{"formula": "CuAu-ordered GaAlN2", "sg": "P-4m2", "case": "+1% biaxial strain in the (001) plane", "xc": "GW (G0W0@PBE)", "theoretical smallest direct gap [eV]": 4.036}
{"formula": "CaF2-type nickel disilicide", "measured": "volume = 13.17 Å³/atom (diffraction)", "xc": "AM05", "volume [Å³ per atom]": 13.0}
{"formula": "wurtzite aluminum nitride", "sg": "P6_3mc, #186", "case": "(10-10) biaxial strain, ε_∥ = +1.6%, ε_⊥ = 0", "measured": "unstrained AlN (wurtzite, P63mc): band gap = 6.02 eV (298 K)", "xc": "GW (G0W0@PBE)", "theoretical smallest direct gap [eV]": 5.810}
{"formula": "zirconium disulfide (ZrS2)", "case": "two-dimensional crystal", "xc": "LDA", "ionization energy [eV]": 6.45}